DFT results

Ca2N (#166), (10-11)-oriented surface, d_slab = 9.1 Å
functional: r²SCAN
WF: 2.39 eV
observed: Ca2N (R-3m): work function = 3.5 eV (photoemission)

PdAg2ZnAl4 (#38), (0 1 0)-oriented surface, d_slab = 4.5 Å
functional: GGA-PBE
WF: 4.30 eV

TaPtAl2 (Pmc21), (010) surface, 5.7 Å film
functional: r²SCAN
WF: 3.95 eV

TaC, (001)-oriented slab, thickness ≈ 13 Å, Mo substituted for the outermost Ta
functional: DFT-LDA
WF: 4.72 eV

orthorhombic As, isolated sheet, N = 2 layers
functional: DFT-LDA
remark: doubtful
WF: 4.21 eV
observed: As (R-3m): work function = 3.75 eV (flagged relatively uncertain, photoemission)

Fe4S2TeSe, isolated sheet
functional: WC
WF: 4.87 eV

anti-CdI2-type Ta2C, (10-10)-oriented surface, d_slab = 10.7 Å
functional: GGA-PBE
WF: 3.15 eV

Li4RhH4 (#87), (0 0 1)-oriented surface, d_slab = 6.0 Å
functional: GGA-PBEsol
WF: 3.21 eV

CaGa3Si (I4mm), (100) surface, 9.0 Å film
functional: GGA-PBE
WF: 3.89 eV

B1 ZrN, (1 1 0)-oriented surface, d_slab = 8.0 Å
functional: AM05
WF: 2.19 eV
observed: ZrN (Fm-3m): work function = 3.9 eV

ordered CuSe0.5Te0.5 (#25), isolated sheet, N = 3 layers
functional: DFT-LDA
remark: doubtful
WF: 5.42 eV

TaSi2, (0001)-oriented slab, thickness ≈ 9 Å, Sn substituted for the outermost Si
functional: DFT-LDA
WF: 3.88 eV